Computed values

We ran DFT-PBEsol on fcc strontium and found that its volume is 51.8 Å³/atom. In experiments on it, the volume is 56.32 Å³/atom (diffraction).